First-principles data

| Crystal | Symmetry | Case | expt. | Theory | Remark | Highest zone-center phonon [cm⁻¹] |
|---|---|---|---|---|---|---|
| CaGaH5 | P21 | +2% biaxial strain in the (001) plane | - | DFT (r2SCAN) | without LO-TO splitting | 1967 |
| orthorhombic CaB2Se4 | Cccm, orthorhombic | on the lattice of CaB2S4 | - | DFT (r2SCAN) | without LO-TO splitting | 769 |
| Mg2La | Fd-3m | on the lattice of Mg2Y | - | DFT (PBEsol) | without LO-TO splitting | 337 |
| orthorhombic TiNbCu4Al2 | Pmm2, orthorhombic | - | - | DFT (PBEsol) | without LO-TO splitting | 373 |
| cubic Rb2CaMgF6 | Fm-3m, cubic | at 4.5 GPa | - | HISS | without LO-TO splitting | 525 |
| tetragonal MgAlGaSnAs4 | I-4, tetragonal | at 3 GPa | - | DFT (PBEsol) | without LO-TO splitting | 348 |
| tetragonal TiVAl2 | I4/mmm, tetragonal | - | - | HISS | without LO-TO splitting | 334 |
| rhombohedral CsAg2RhCl6 | R-3, rhombohedral | - | - | DFT (r2SCAN) | without LO-TO splitting | 309 |
| hexagonal Zn2C | P63/mmc, hexagonal | - | - | hybrid DFT (HSE06) | without LO-TO splitting | 456 |
| orthorhombic Zr3Ru | Immm, orthorhombic | - | - | hybrid DFT (HSE06) | without LO-TO splitting | 215 |
| orthorhombic nickel monosilicide | Pnma, orthorhombic | +1% biaxial strain in the (100) plane | NiSi (Pnma): highest zone-centre phonon 398 cm⁻¹ (film, Raman scattering at room temperature) | hybrid DFT (HSE06) | without LO-TO splitting | 411 |
| YNbO4 | P2/c | - | YNbO4 (M fergusonite (monoclinic), C2/c): highest zone-centre phonon 832 cm⁻¹ (Raman-active modes only, Raman spectroscopy) | DFT (PBEsol) | without LO-TO splitting | 795 |
| monoclinic Mg2BeTe3 | Cc, monoclinic | - | - | DFT (PBEsol) | without LO-TO splitting | 439 |
| monoclinic TeOBr2I2 | C2/m, monoclinic | on the lattice of WOBr2I2 | - | rVV10 | without LO-TO splitting | 710 |
| Heusler TiPd2Sn | - | - | - | PET-MAD-S 1.6 (machine-learned potential) | without LO-TO splitting | 175 |
| Zr3Mg | Pmmm | on the lattice of Zr3Zn | - | DFT (PBEsol) | without LO-TO splitting | 303 |
| trigonal La4Y2O9 | P-3m1, trigonal | - | - | DFT (PBEsol) | without LO-TO splitting | 557 |
| trigonal LaHfNbO6 | P-31c, trigonal | - | - | DFT (r2SCAN) | without LO-TO splitting | 719 |
| orthorhombic Hf2GeTiO8 | Cmm2, orthorhombic | - | - | r²SCAN+D3(BJ)-ATM | without LO-TO splitting | 823 |
| cubic Na2LiSb | F-43m, cubic | - | - | optB88-vdW | without LO-TO splitting | 245 |
| SeO2 | P42/mbc | - | - | r²SCAN+D3(BJ) | without LO-TO splitting | 943 |
| tetragonal Ga7PSb6 | I-4m2, tetragonal | - | - | SevenNet-0 (machine-learned potential) | without LO-TO splitting | 279 |
| cubic IrCoCuAl | F-43m, cubic | - | - | DFT (r2SCAN) | without LO-TO splitting | 327 |
| VFe3 | Pm-3m | - | - | DFT (PBEsol) | doubtful; without LO-TO splitting | 331 |